Benchmark for V5Ge3 (P63/mcm)

### Volume
| source | value | notes |
|---|---|---|
| PET-OMat-S (machine-learned potential) | 14.1 Å³/atom | calculated |
| r2SCAN+rVV10 | 14.16 Å³/atom | calculated |
| CHGNet 0.3.0 (machine-learned potential) | 14.07 Å³/atom | calculated |
| r²SCAN | 14.33 Å³/atom | calculated |
| GGA-PBEsol | 13.6 Å³/atom | calculated |
| experiment | 14.23 Å³/atom | diffraction |